Simulation summary

| Formula | Symmetry | Case | Method | Remark | Calculated energy gap [eV] | experiment |
|---|---|---|---|---|---|---|
| HfSeTe | P3m1, #156 | - | HSE | doubtful | 0.35 | - |
| KZn2BO3Br2 | R32 | - | DSH | - | 7.55 | optical gap 5.93 eV (UV absorption) |
| W-Rh compound W$_{2}$Rh | Fd$\bar{3}$m, #227 | cell parameters taken from Cr$_{2}$Rh | HISS | - | 0.00 | - |
| SnLiCsBr$_{4}$Cl$_{2}$ | C2, #5 | - | DD-RSH-CAM | - | 5.33 | - |
| Mg-In-Sn compound Mg$_{6}$InSn | P4/mmm, #123 | - | HSE | - | 0.00 | - |
| zinc silicide Zn$_{2}$Si | Fm$\bar{3}$m, #225 | (001) plane strained biaxially by +2% | HSE12s | - | 0.00 | - |
| ordered Ga$_{0.5}$Al$_{0.5}$P$_{0.375}$As$_{0.625}$ | Cm, #8 | - | HSE | - | 2.04 | - |
| tetragonal zircon BiVO4 | I41/amd | +2.25% biaxial strain in the (001) plane | HISS | - | 4.62 | - |